KTe₄Y (P4/nbm) by PET-OMat-S (machine-learned potential) => volume 35 Å³/atom
BaO₆PbZr₂ (Imm2) by SevenNet-l3i5 (machine-learned potential) => volume 15 Å³/atom
GeIKO₆ (P312) by r²SCAN => volume 15 Å³/atom
SSe₂TeZn₄ (R3m) by PBEsol => volume 23 Å³/atom
ClCsO₂Rb (Cm) by r²SCAN+D3(BJ) => volume 29 Å³/atom
Hf5Nb4C6 (P1) by PET-OMAD-S (machine-learned potential) => volume 14 Å³/atom
Al₂GeRh₂ (P3̄m1) by PET-MAD-S 1.6 (machine-learned potential) => volume 15 Å³/atom
Al₃Ir (P4₂/mnm) by MACE-MPA-0 (machine-learned potential) => volume 17 Å³/atom
CdGe₂Mg₃ (Pn3̄m) by PBEsol => volume 22 Å³/atom
Cu₄LaSi₄Y (Cmmm) by PBEsol => volume 16 Å³/atom
HgSe₂Sn (R3m) by rev-vdW-DF2 => volume 31 Å³/atom
NbPd₂ (Immm) by PBEsol => volume 15 Å³/atom
FePTi (P6̄2m) by PET-OMat-S (machine-learned potential) => volume 12 Å³/atom
SnS2 (I-42d) by PET-OMat-S (machine-learned potential) => volume 31 Å³/atom
Ruddlesden-Popper Ba2ZrO4 (I4/mmm) by PET-OMAD-S (machine-learned potential) => volume 17 Å³/atom; vs lab value: volume 17.16 Å³/atom (diffraction)
Sc6IrCo5 (Cmmm) by r²SCAN => volume 16 Å³/atom
LaCu2GaGe (P4/nmm) by r²SCAN => volume 18 Å³/atom
AuO₄P (C2/c) by PBEsol => volume 14 Å³/atom
Cd₃Se₄Sn (I4̄2m) by PET-OMat-S (machine-learned potential) => volume 32 Å³/atom
Mo₂Pt₅Rh₂ (C2/m) by PET-MAD-S 1.6 (machine-learned potential) => volume 15 Å³/atom
Au₂Yb (I4/mmm) by PBEsol => volume 20 Å³/atom; vs lab value: volume 19.53 Å³/atom (diffraction)
Ba5Mg (P4/mmm) by PET-MAD-S 1.6 (machine-learned potential) => volume 57 Å³/atom
W6Ni7 (R-3m) by r²SCAN => volume 13 Å³/atom
WCo2Pt (I-4m2) by PBEsol => volume 13 Å³/atom
As₃Cd₂KMg₂ (R3̄m) by PET-MAD-S 1.6 (machine-learned potential) => volume 25 Å³/atom
Al₃CoSc₃Sn₂ (P6̄2m) by PBEsol => volume 19 Å³/atom
Sr2Cu2O3 (C2/m) by MACE-MPA-0+D3(BJ) (machine-learned potential) => volume 18 Å³/atom
La3Pt3P2 (Cmcm) by r²SCAN => volume 23 Å³/atom
Br₆IrLi₂ (R3̄) by rev-vdW-DF2 => volume 24 Å³/atom
GaRh₆Sc₅ (Immm) by r²SCAN => volume 16 Å³/atom
Al₉CoNi₅ (R3) by r²SCAN => volume 13 Å³/atom
Ge₃SiSn₆ (Imm2) by r²SCAN => volume 29 Å³/atom